Computed values

1. RhGa3 (#136): RPBE enthalpy of formation -0.42 eV per atom [measured: formation enthalpy = -179.6 kJ/mol (powder, high-temperature direct synthesis calorimetry)]
2. CuCd(SeO3)2 (#14): BLYP (remark: it relaxed far from the starting structure) enthalpy of formation -0.84 eV per atom
3. hexagonal Ce2O3: BEEF-vdW enthalpy of formation -3.38 eV per atom [measured: formation enthalpy = -1796.2 kJ/mol (298 K)]
4. beta-RuP4 (P-1): vdW-DF2 enthalpy of formation -0.33 eV per atom
5. NaBO2 (#167): r2SCAN enthalpy of formation -2.44 eV per atom [measured: formation enthalpy = -976 kJ/mol (trigonal, 298 K)]
6. CeVO4 (I41/amd): r²SCAN+U enthalpy of formation -3.19 eV per atom
7. tetragonal NdVO4: PBE enthalpy of formation -3.00 eV per atom
8. Bi4O3(BO3)2 (#14): revPBE enthalpy of formation -1.51 eV per atom
9. Nd3Te4 (I-43d): vdW-DF-cx enthalpy of formation -1.49 eV per atom
10. alpha-Ta2C: r2SCAN enthalpy of formation -0.69 eV per atom [measured: formation enthalpy = -197.5 kJ/mol (298 K)]
11. rocksalt EuTe: optB86b-vdW enthalpy of formation -1.73 eV per atom [measured: formation enthalpy = -389.9 kJ/mol (rock-salt, 298 K)]
12. CsYCdSe3 (Cmcm): vdW-DF3-opt2 enthalpy of formation -1.40 eV per atom
13. Heusler Rh2CuSn: r²SCAN+D4 enthalpy of formation -0.38 eV per atom
14. LiCa3OsO6 (R-3c): SCAN enthalpy of formation -2.54 eV per atom
15. L12 Ni3Al: vdW-DF3-opt2 enthalpy of formation -0.44 eV per atom [measured: formation enthalpy = -36.6 kcal/mol, or -0.397 eV/atom (L1_2)]
16. L21 Cu2NiSn: optB88-vdW enthalpy of formation 0.07 eV per atom [measured: Cu2NiSn (alloy, Fm-3m): formation enthalpy = -0.1461 eV/atom (298 K, tin solution drop calorimetry)]